Computed values

Fe2ZnGa5 (P42/m) by r2SCAN meta-GGA -> site magnetic moment (max.) 1.66 μB, saturation magnetisation μ_0M_s 0.00 T, energy of the lowest non-ferromagnetic order relative to the ferromagnetic state -15 meV per magnetic atom
MnFeNi$_{2}$B$_{4}$ (Imm2) by r2SCAN meta-GGA -> site magnetic moment (max.) 2.30 μB, saturation magnetisation μ_0M_s 0.00 T, magnitude of the spin polarization at the Fermi level 0.00 %, energy of the lowest non-ferromagnetic order relative to the ferromagnetic state -22 meV per magnetic atom
Mn$_{5}$Ni$_{2}$Bi$_{4}$ (F-43m) by r2SCAN meta-GGA -> site magnetic moment (max.) 4.20 μB, saturation magnetisation μ_0M_s 1.17 T, magnitude of the spin polarization at the Fermi level 4 %, energy of the lowest non-ferromagnetic order relative to the ferromagnetic state 10 meV per magnetic atom
CoWN$_{2}$ (P6$_{3}$/mmc) by r2SCAN meta-GGA -> site magnetic moment (max.) 2.27 μB, saturation magnetisation μ_0M_s 0.00 T, magnitude of the spin polarization at the Fermi level 0.00 %, energy of the lowest non-ferromagnetic order relative to the ferromagnetic state -71 meV per magnetic atom
LiCa$_{3}$Ni$_{8}$O$_{16}$ (P1) by r2SCAN meta-GGA -> site magnetic moment (max.) 1.25 μB, saturation magnetisation μ_0M_s 0.31 T, magnitude of the spin polarization at the Fermi level 100 %, energy of the lowest non-ferromagnetic order relative to the ferromagnetic state 8 meV per magnetic atom
ZrWO$_{4}$ (I4$_{1}$/amd) by r2SCAN+U -> site magnetic moment (max.) 1.13 μB, saturation magnetisation μ_0M_s 0.37 T, energy of the lowest non-ferromagnetic order relative to the ferromagnetic state 2 meV per magnetic atom
RbFeO2 (P212121) by r2SCAN+U -> site magnetic moment (max.) 3.67 μB, saturation magnetisation μ_0M_s 0.00 T, energy of the lowest non-ferromagnetic order relative to the ferromagnetic state -327 meV per magnetic atom [expt.: RbFeO2 (Pbca): ordered moment = 3.925 μB (for Fe, neutron powder diffraction)]
Mg3VO4 (Cmmm) by r2SCAN+U -> site magnetic moment (max.) 2.20 μB, saturation magnetisation μ_0M_s 0.00 T, energy of the lowest non-ferromagnetic order relative to the ferromagnetic state -139 meV per magnetic atom
Mg$_{6}$GaO$_{8}$ (Fm-3m) by r2SCAN meta-GGA -> site magnetic moment (max.) 0.16 μB, saturation magnetisation μ_0M_s 0.08 T, magnitude of the spin polarization at the Fermi level 100 %
CuCdPt2O6 (Cmmm) by r2SCAN+rVV10 -> site magnetic moment (max.) 0.56 μB, saturation magnetisation μ_0M_s 0.00 T, energy of the lowest non-ferromagnetic order relative to the ferromagnetic state -7 meV per magnetic atom
Ti3Tl (Pm-3n) by r2SCAN meta-GGA -> site magnetic moment (max.) 0.57 μB, saturation magnetisation μ_0M_s 0.00 T, magnitude of the spin polarization at the Fermi level 0.00 %, energy of the lowest non-ferromagnetic order relative to the ferromagnetic state -14 meV per magnetic atom
Mn$_{2}$FeO$_{3}$ (I-4m2) by r2SCAN+U (remark: the magnetic order is undecided) -> site magnetic moment (max.) 3.98 μB, saturation magnetisation μ_0M_s 0.00 T
Bi$_{2}$FeTa$_{3}$O$_{12}$ (Pc) by r2SCAN+U -> site magnetic moment (max.) 3.97 μB, saturation magnetisation μ_0M_s 0.00 T, energy of the lowest non-ferromagnetic order relative to the ferromagnetic state -6 meV per magnetic atom
MnSb$_{2}$S$_{4}$ (R-3m) by r2SCAN+rVV10 -> site magnetic moment (max.) 4.32 μB, saturation magnetisation μ_0M_s 0.00 T, energy of the lowest non-ferromagnetic order relative to the ferromagnetic state -7 meV per magnetic atom
CoCrO$_{3}$ (R-3) by r2SCAN meta-GGA -> site magnetic moment (max.) 2.29 μB, saturation magnetisation μ_0M_s 0.00 T, energy of the lowest non-ferromagnetic order relative to the ferromagnetic state -75 meV per magnetic atom
Sr$_{2}$CoTeO$_{6}$ (P2$_{1}$/c) by r2SCAN+U -> site magnetic moment (max.) 2.61 μB, saturation magnetisation μ_0M_s 0.00 T, energy of the lowest non-ferromagnetic order relative to the ferromagnetic state -13 meV per magnetic atom [expt.: ordered moment = 2.25 μB (for Co, 4 K, neutron powder diffraction)]
Ruddlesden-Popper Sr$_{2}$MnO$_{4}$ by r2SCAN+U -> site magnetic moment (max.) 2.55 μB, saturation magnetisation μ_0M_s 0.00 T, energy of the lowest non-ferromagnetic order relative to the ferromagnetic state -57 meV per magnetic atom [expt.: ordered moment = 2.42 μB (K2NiF4 type, for Mn, along c, neutron diffraction)]
NaFePtO$_{4}$ (P2/m) by r2SCAN+U -> site magnetic moment (max.) 4.03 μB, saturation magnetisation μ_0M_s 0.00 T, energy of the lowest non-ferromagnetic order relative to the ferromagnetic state -3 meV per magnetic atom
LaCu$_{2}$CmO$_{4}$ (R-3m) by r2SCAN+U -> site magnetic moment (max.) 6.44 μB, saturation magnetisation μ_0M_s 0.00 T, energy of the lowest non-ferromagnetic order relative to the ferromagnetic state -17 meV per magnetic atom
LiNiCr(PO$_{4}$)$_{2}$ (Pc) by r2SCAN+U (remark: the magnetic order is undecided) -> site magnetic moment (max.) 2.44 μB, saturation magnetisation μ_0M_s 0.09 T, energy of the lowest non-ferromagnetic order relative to the ferromagnetic state -10 meV per magnetic atom
ZnNi$_{2}$O$_{4}$ (I4$_{1}$/amd) by r2SCAN+U (remark: the magnetic order is undecided) -> site magnetic moment (max.) 0.99 μB, saturation magnetisation μ_0M_s 0.34 T, energy of the lowest non-ferromagnetic order relative to the ferromagnetic state 2 meV per magnetic atom
MnIr$_{2}$O$_{4}$ (Fd-3m) by r2SCAN+U -> site magnetic moment (max.) 4.12 μB, saturation magnetisation μ_0M_s 0.00 T, energy of the lowest non-ferromagnetic order relative to the ferromagnetic state -8.1 meV per magnetic atom
CoFe3Rh8O16 (P-4m2) by r2SCAN+U -> site magnetic moment (max.) 3.33 μB, saturation magnetisation μ_0M_s 0.04 T, energy of the lowest non-ferromagnetic order relative to the ferromagnetic state -6 meV per magnetic atom
Nb$_{2}$ReO$_{3}$ (P4/mmm) by r2SCAN meta-GGA -> site magnetic moment (max.) 0.48 μB, saturation magnetisation μ_0M_s 0.00 T, magnitude of the spin polarization at the Fermi level 0.00 %, energy of the lowest non-ferromagnetic order relative to the ferromagnetic state -47 meV per magnetic atom